Computed values

compound	space group	case	lab value	method	remark	volume [Å³ per atom]
PbPd6Bi	Cmmm	P4/mmm order	-	r²SCAN	-	17.0
C10H18Br2N4S2Sn	P-1	-2.4% uniaxial strain along [010]	unstrained C10H18Br2N4S2Sn (P-1): volume = 11.75 Å³/atom (293 K, diffraction)	r2SCAN+D3(BJ)	doubtful: the cells may differ in a second way, such as a distortion that only some of them made, so their differences needn't come from the stated change	11.0
Sc$_3$Zn$_4$Si$_4$	Immm, orthorhombic	-	-	PET-OMAD-S (machine-learned potential)	-	15.9
Cu$_4$CdSi$_2$S$_7$	C2, monoclinic	-	-	r²SCAN	-	18.4
N	P2$_1$, monoclinic	at 4 GPa	-	HSE06+D3	-	14.9
Ir$_2$Ni	P-3m1, trigonal	+0.75% (11-20) biaxial strain	-	HSE12s	-	13.0
Ga$_2$S$_3$	Cm, monoclinic	-0.8% strain applied along the [001] axis	unstrained Ga2S3 (Cc): volume = 21.34 Å³/atom (294 K, diffraction)	r²SCAN	-	24.0
Fe$_5$Ir	Cmmm, orthorhombic	at 2.5 GPa	-	MACE-MPA-0 (machine-learned potential)	-	12.4
Sr$_3$GeH$_2$	Cmcm, orthorhombic	-	-	r2SCAN+rVV10	-	25.1
SC16 GaAs	Pa-3	+1.6% biaxial strain in the (001) plane	unstrained GaAs (F-43m): volume = 22.59 Å³/atom (diffraction)	GAM	-	23.9
AmCl$_2$	P2$_1$/c, monoclinic	-	-	GGA-PBEsol	doubtful	26.4
HfCu$_4$Zn	F-43m, cubic	-0.5% strain applied along the [110] axis	-	r²SCAN	-	13.3
YNaPb$_2$S$_4$	P2/m, monoclinic	-	-	r²SCAN	-	24.4
SiGe$_4$C$_3$	I-42m, tetragonal	+4.5% (100) biaxial strain	-	GGA-PBEsol	-	14.8
V$_4$Mo$_3$	R-3m, rhombohedral	-	-	SG4	-	13.9
VPt$_4$Ge$_3$	I4/mmm, tetragonal	-	-	PET-OMat-S (machine-learned potential)	-	16.0
ZnTe	P6$_4$22, hexagonal	-3.6% (11-20) biaxial strain	unstrained ZnTe (F-43m): volume = 28.08 Å³/atom (diffraction)	PET-MAD-S 1.6 (machine-learned potential)	-	24.9
FeGeO3	Cmcm	-	FeGeO3 (C2/c): volume = 11.41 Å³/atom (diffraction)	CHGNet 0.3.0 (machine-learned potential)	-	9.9
Al₆Cu₂RuPt	P3m1	-	-	GGA-PBEsol	-	15.3
CAl$_4$Cl$_6$O	R3m, rhombohedral	-	-	LDA	-	23.5
Li$_2$MnSnSe$_4$	I-4, tetragonal	-1.5% (110) biaxial strain	-	GGA-PBEsol	-	24.5
Hg$_2$Cd$_6$S$_7$Se	P3m1, trigonal	-	-	r²SCAN	-	26.1
Y$_2$TaNbSn$_2$	P-4m2, tetragonal	-	-	r2SCAN+SOC	-	23.9
Nb3Se	Pm-3n	-	-	r²SCAN	-	17.0